Calculated properties

Crystal  Symmetry  Case  Method  Computed band gap [eV]  experimental value
CuInTe$_{2}$ (copper indium telluride)  I$\bar{4}$2d  -  LAK  0.4  band gap = 1.06 eV
yellow-phase cesium tin iodide  Pnma  r2SCAN+rVV10 optimized structure  evGW0  3.5  -